Calculated properties

LiNaAl₂Se₄ (Amm2, #38) was studied in DFT (PBEsol), where its mean atomic volume equals 24.7 Å3/atom.
Ti₂NbCo₈Al (Fmmm, #69) was studied in PET-OMAD-S (machine-learned potential), where its mean atomic volume equals 11.5 Å3/atom.
Pd5CdSb (P4/mmm) was studied in PET-OMAD-S (machine-learned potential), where its mean atomic volume equals 16.9 Å3/atom.
L12-ordered Au₃Cu ((111) biaxial strain, ε = +2%) was studied in PET-MAD-S 1.6 (machine-learned potential), where its mean atomic volume equals 16.5 Å3/atom. Experiment gives unstrained Au3Cu (Pm-3m) a volume of 15.58 Å³/atom (diffraction).
Within PET-OMat-S (machine-learned potential), BaCuZn₂ (Cmcm, #63) (under uniaxial strain of +0.75% in the [100] direction) is found to have a mean atomic volume of 23.4 Å3/atom.
HfTiMoS6 (R3) was studied in DFT-LDA (remark: doubtful), where its mean atomic volume equals 17.7 Å3/atom.
CaAgTeF (P4/nmm, #129) (under uniaxial strain of +0.5% in the [001] direction) was studied in HSE06 hybrid DFT, where its mean atomic volume equals 21.1 Å3/atom.
NiAs-type NbS (at 2.5 gigapascals) was studied in r2SCAN meta-GGA, where its mean atomic volume equals 15.4 Å3/atom. As measured, NbS (P63/mmc) at ambient pressure has a volume of 15.42 Å³/atom (diffraction).
Cu₃AsS₃Se (Cm, #8) ((010) biaxial strain, ε = -0.75%) was studied in MACE-MPA-0 (machine-learned potential), where its mean atomic volume equals 19.3 Å3/atom.
D023 MnPd₃ (I4/mmm, #139) ((100) biaxial strain, ε = -1%) was studied in CHGNet 0.3.0 (machine-learned potential), where its mean atomic volume equals 15.1 Å3/atom. Experiment gives unstrained MnPd3 (I4/mmm) a volume of 14.83 Å³/atom (diffraction).
MoMnFeZn (F4̄3m, #216) ((001) biaxial strain, ε = -3%) was studied in MS2 (remark: doubtful), where its mean atomic volume equals 13.3 Å3/atom.
Within DFT (PBEsol), CsLiOsO₄ (I4̄, #82) is found to have a mean atomic volume of 21.0 Å3/atom.
TaCo₄Al₅ (P4/mmm, #123) was studied in r2SCAN+rVV10, where its mean atomic volume equals 12.2 Å3/atom.
C₅H₅NO₃ (Pnma, #62) was studied in r2SCAN+D3(BJ), where its mean atomic volume equals 9.5 Å3/atom. Experimentally, it has a volume of 10.29 Å³/atom (293 K, diffraction).
Within r2SCAN+D4, C₄S₆ (P2₁/c, #14) (at 6 gigapascals) is found to have a mean atomic volume of 15.1 Å3/atom.
C₅H₅Br₅ (P2₁/c, #14) was studied in rVV10, where its mean atomic volume equals 16.0 Å3/atom. Experiment gives it a volume of 16.50 Å³/atom (150 K, diffraction).
Within SevenNet-l3i5 (machine-learned potential), BaLaTi₂O₅ (P4/mmm, #123) is found to have a mean atomic volume of 13.7 Å3/atom.
Ga₃In₄As₄Sb₃ (R3m, #160) ((0001) biaxial strain, ε = -1%) was studied in MACE-MPA-0 (machine-learned potential), where its mean atomic volume equals 29.3 Å3/atom.
Within HISS, CaFeCoC₂ (I4̄m2, #119) is found to have a mean atomic volume of 11.3 Å3/atom.
CoNiAg₂ (P6̄m2, #187) was studied in r2SCAN meta-GGA, where its mean atomic volume equals 14.2 Å3/atom.
Within r2SCAN meta-GGA, LaAuIn5 (P4/mmm) is found to have a mean atomic volume of 25.6 Å3/atom.
Within r2SCAN meta-GGA, InTi₄NiSe₈ (F4̄3m, #216) (remark: doubtful) is found to have a mean atomic volume of 21.8 Å3/atom.
GeSi₄C (Imm2, #44) was studied in GFN1-xTB (tight binding), where its mean atomic volume equals 18.6 Å3/atom.
In₅NSb₄ (R3m, #160) was studied in PET-OMat-S (machine-learned potential), where its mean atomic volume equals 32.4 Å3/atom.
Within PET-OMat-S (machine-learned potential), IrNi₃Ge₂Si₂ (Pm, #6) (under uniaxial strain of -2.4% in the [001] direction) is found to have a mean atomic volume of 13.5 Å3/atom.
TaTiSi₃C₅ (Cm, #8) (under uniaxial strain of +2% in the [001] direction) was studied in r2SCAN meta-GGA, where its mean atomic volume equals 11.8 Å3/atom.
Within EAM (force field), Ta₃Mo₄ (I4/mmm, #139) is found to have a mean atomic volume of 16.5 Å3/atom.
Within PET-OMat-S (machine-learned potential), Nb₃B₄ (Immm, #71) is found to have a mean atomic volume of 10.6 Å3/atom. In the lab, Nb3B4 (Immm) shows a volume of 10.97 Å³/atom (diffraction).
Within r2SCAN+D3(BJ), Ta₂ReS₂Se₄ (P3m1, #156) is found to have a mean atomic volume of 21.4 Å3/atom.
Within r2SCAN meta-GGA, La₂Al₂Ge (Cmcm, #63) is found to have a mean atomic volume of 25.8 Å3/atom.
InHSe (P1̄, #2) was studied in BEEF-vdW, where its mean atomic volume equals 27.7 Å3/atom.
In₂Ga₃P₅ (Cm, #8) (under uniaxial strain of -2.4% in the [010] direction) was studied in r2SCAN meta-GGA, where its mean atomic volume equals 22.0 Å3/atom.